First-principles data

| crystal | symmetry | case | method | volume [Å³/atom] | measured |
|---|---|---|---|---|---|
| VGeSi | Fdd2 | -0.75% [100] uniaxial strain | GGA-PBEsol | 13.4 | - |
| WTa₃C₄ | C2/c | - | GGA-PBE | 11.0 | - |
| Pt₂Fe₅Cu | Cmmm | - | GGA-PBE | 13.0 | - |
| TiFeO3 | R3c | +0.8% uniaxial strain along [0001] | PET-OMat-S (machine-learned potential) | 10.9 | unstrained TiFeO3 (R-3): volume = 10.53 Å³/atom (diffraction) |
| Hf₂ZrSr₃O₉ | P4/mmm | (001)-plane biaxial strain: +1.5% | PET-MAD-S 1.6 (machine-learned potential) | 14.4 | - |
| Bi₂TiZr₂Mg | Immm | (001)-plane biaxial strain: -1% | GGA-PBE | 22.8 | - |
| θ-Al2O3 | C2/m | -1% biaxial strain in the (001) plane | GGA-PBE | 9.5 | unstrained Al2O3 (C2/m): volume = 9.37 Å³/atom (diffraction) |
| ZnHgSSe | R3m | (0001)-plane biaxial strain: +2% | Stillinger-Weber (force field) | 24.3 | - |
| rock-salt titanium carbide | - | at a pressure of 9 GPa | GFN1-xTB (tight binding) | 9.5 | TiC (Fm-3m) at ambient pressure: volume = 10.13 Å³/atom (diffraction) |
| ilmenite-type MgSnO3 | R-3 | -1% biaxial strain in the (0001) plane | GGA-PBEsol | 11.2 | - |
| AlIn₄PAs₄ | I4mm | - | GGA-PBE | 22.8 | - |
| SnCuTi | P6₃mc | - | GGA-PBE | 17.4 | - |
| γ-CuI | F-43m | - | r²SCAN | 27.7 | volume = 29.08 Å³/atom (diffraction) |
| HgCdTe₂ | P3m1 | at a pressure of 1 GPa | GGA-PBEsol | 33.5 | - |
| ZrHfCaSrO₆ | F4̄3m | at a pressure of 6 GPa | GGA-PBEsol | 13.3 | - |
| GaIn₃N₄ | P3m1 | -1.6% [0001] uniaxial strain | GFN1-xTB (tight binding) | 16.0 | - |